DFT results

BaCuSF (barium copper sulfide fluoride) in #129 / HSE06 / computed smallest direct gap 2.76 eV / computed E_gap with SO coupling 2.75 eV [measured: band gap 3.2 eV (P4/nmm, 298 K, bulk, undoped), optical gap 3.2 eV (at about 300 K)]
Mo₂Ga₂C in #194 / PBEsol / B0 167 GPa [measured: bulk modulus 139 GPa (synchrotron X-ray diffraction in a diamond anvil cell)]
FeO in I-4m2 / r2SCAN+U / net magnetic moment μ 0.0 μ_B/atom
Cu₂VO₃(AsO₄) in #8, (110) slab / r2SCAN+U (remark: perhaps lowered by a distortion) / surface energy γ 0.6 J m⁻²